First-principles data

Ba3ZrTi2O9 [P4mm], ε_biax = -3.6% in the (001) plane; CHGNet 0.3.0 (machine-learned potential); volume per atom 14.4 Å³ per atom
BAl7N8 [P3m1]; GGA-PBEsol; volume per atom 9.9 Å³ per atom
SnSi3O8 [P3]; RPBE; theoretical Eg (direct) 3.655 eV
CoPd3 [P63/mmc], at a pressure of 4 GPa; EAM (force field); ΔH relative to P4/mmm -44.22 meV per atom
AgCu5AlSn [R3m]; PBE+D3(BJ); N(E) within ~0.2 eV of EF 0.252 states/eV per atom
tetragonal silver gallium sulfide; MACE-MPA-0 (machine-learned potential); volume per atom 22.2 Å³ per atom; vs measured: volume = 21.30 Å³/atom (diffraction)
antiperovskite Mn3GaC [Pm-3m]; WC; net magnetic moment μ 0.76 Bohr magnetons per atom; vs measured: saturation moment per atom = 0.6622 μB (powder, in a saturating field, 4.2 K, high-field magnetisation)
Ti3Co3Ge2Si [P-6]; PET-OMat-S (machine-learned potential); lowest q = 0 optical phonon frequency ν_opt (minus sign if imaginary) 45.78 1/cm
Zn3InScO6 [R3m], with the lattice vectors of Zn3InAlO6; HSE03; theoretical Eg (direct) 3.060 eV
YSc2InN4 [I-4m2]; WC; hole effective mass (harmonic mean over directions) 0.396 m_e
Ca2FeMoBi4 [P-4m2], at a pressure of 3 GPa; GGA-PBEsol; net magnetic moment μ 0.31 Bohr magnetons per atom
Tl2Ba2CuO6 [I4/mmm], -1.5% biaxial strain in the (100) plane; GGA-PBE (remark: doubtful); N(E) within ~0.4 eV of EF 0.128 states/eV per atom
CaNi2B2O6 [I-42m]; PBE+U; largest local spin magnetic moment μ_spin 1.770 Bohr magnetons
TaMoS2Se2 [P-6m2]; PBE+D3(BJ); volume per atom 19.3 Å³ per atom
L12 NbRu3; GGA-PBE; N(E) within ~0.2 eV of EF 1.087 states/eV per atom; mean carrier speed at the Fermi energy 4.997 10⁵ m/s; GH 130.5 GPa; Young's modulus (Voigt–Reuss–Hill average) 338.2 GPa; c11 388.9 GPa; c12 218.9 GPa
MnFePtNi [Cmmm]; GGA-PBEsol; volume per atom 12.4 Å³ per atom
YGaAl2O6 [Cm]; GGA-PBEsol; volume per atom 11.2 Å³ per atom
gallium nitride [P-6m2]; rev-vdW-DF2; theoretical Eg (direct) 1.591 eV; vs measured: GaN (wurtzite, P63mc): band gap = 3.45 eV (298 K)
Ti2SeS [Pmm2]; DFT-LDA; maximum first-shell bond length around sulfur 2.463 Å
Cd2PCl [P3m1]; DFT-LDA; formation energy -0.35 eV/atom
NiAs-type chromium(II) selenide; GGA-PBE (remark: not the ground state); unit cell dimension a 3.776 Å; unit-cell parameter c 6.136 Å; crystal density 5.739 g/cm^3; nearest-neighbor distance averaged over all atoms 2.666 Å; shortest interatomic distance involving Cr 2.666 Å; vs measured: a = 3.68, c = 6.02 Å (NiAs type, composition may deviate from nominal), density = 6.1 g/cm³
rock-salt ZrN [Fm-3m], +3% biaxial strain in the (110) plane; vdW-DF (remark: without LO-TO splitting); highest optical phonon frequency at Γ 440 1/cm
hcp copper, at a pressure of 3 GPa; GGA-PBEsol (remark: without LO-TO splitting); highest optical phonon frequency at Γ 272 1/cm
CuNb [Cmcm]; PET-MAD-S 1.6 (machine-learned potential) (remark: without LO-TO splitting); highest optical phonon frequency at Γ 261 1/cm